Calculated properties

CaTiF₆ (calcium hexafluorotitanate) (space group Fm3̄m) / DFT-HSE06 / atomic volume: 17.6 A^3/atom; vs experiment: CaTiF6 (R-3m): volume 16.99 Å³/atom (diffraction)
Cs₃Bi₂I₆Cl₃ (space group P3̄m1) / DFT-PBE / atomic volume: 45.4 A^3/atom
Cs₂AuICl₆ (space group P2₁/c) / r2SCAN+rVV10 / atomic volume: 33.8 A^3/atom
LiGdO₂ (space group Pnma) / DFT-r2SCAN / atomic volume: 11.6 A^3/atom
Li₂(N₃)Cl (space group Pmc2₁) / DFT-PBE / atomic volume: 19.9 A^3/atom
Be2SiO4 (space group Pmn21) / DFT-HSE06 / atomic volume: 8.7 A^3/atom; vs experiment: Be2SiO4 (R-3): volume 8.82 Å³/atom (diffraction)
CeMg₃Al₅ (space group Imma) / DFT-PBE / atomic volume: 20.4 A^3/atom
GeB₄O₈ (space group Ccce) / r2SCAN+rVV10 / atomic volume: 12.8 A^3/atom